According to PET-OMat-S+D3(BJ) (machine-learned potential), GaSc$_5$N$_6$ (P$\bar{6}$m2) has a volume of 13.0 Å³ per atom.
At the r2SCAN level, laffittite (AgHgAsS$_3$) (-3% equibiaxial strain in (001)) shows a volume of 22.2 Å³ per atom. In experiments on unstrained AgHgAsS3 (Cc), the volume is 21.86 Å³/atom (diffraction).
At the PET-MAD-S 1.6 (machine-learned potential) level, SnWO$_5$ (Pm) shows a volume of 13.4 Å³ per atom.
According to LDA, Ga$_2$Al$_2$N$_3$Sb (Pm) (-1.5% equibiaxial strain in (001)) has a volume of 14.1 Å³ per atom.
At the PET-OMat-S (machine-learned potential) level, Ag9InSn2 (P-6m2) shows a volume of 19.8 Å³ per atom.
According to SevenNet-l3i5 (machine-learned potential), ordered Hf$_{0.5}$Ti$_{0.5}$CrN$_2$ (P2/m) has a volume of 9.5 Å³ per atom.
At the PET-OMat-S (machine-learned potential) level, AuAgZn$_6$ (R$\bar{3}$m) (at p = 5 GPa) shows a volume of 14.8 Å³ per atom.
At the PBEsol level, ordered RuGe$_{0.5}$Si$_{0.5}$ (P2$_1$) (-3% equibiaxial strain in (001)) shows a volume of 13.2 Å³ per atom.
At the PET-OMat-S (machine-learned potential) level, LiCuZr$_4$Sb$_6$ (I$\bar{4}$2m) shows a volume of 22.6 Å³ per atom.
At the r2SCAN level, Ga$_3$P$_2$Bi (I$\bar{4}$m2) shows a volume of 23.8 Å³ per atom.
At the GFN1-xTB (tight binding) level, orthorhombic NbW2ReS8 (Pmm2, orthorhombic) (+1.6% [001] uniaxial strain) (remark: doubtful: it relaxed to a cell whose proportions differ from the given one's by over 8%) shows a volume of 16.7 Å³ per atom.
At the PBEsol level, ordered Pd$_2$Ge$_{0.75}$Si$_{0.25}$ (P$\bar{6}$m2) shows a volume of 14.5 Å³ per atom.